First-principles data

crystal  space group  system  method  result  experiment
trigonal Si2 Sn2 Sr1  P-3m1  lattice parameters set to SrAl2Si2 values  PBE  density of electronic states g(E) within roughly 0.2 eV on either side of the Fermi level 0.426 states/eV per atom  -
rhombohedral Cu1 Nb1 O3  R-3c  -  PBEsol  volume per atom 10.9 Å³/atom  Cu1 Nb1 O3 (C2/m): volume = 13.54 Å³/atom (diffraction)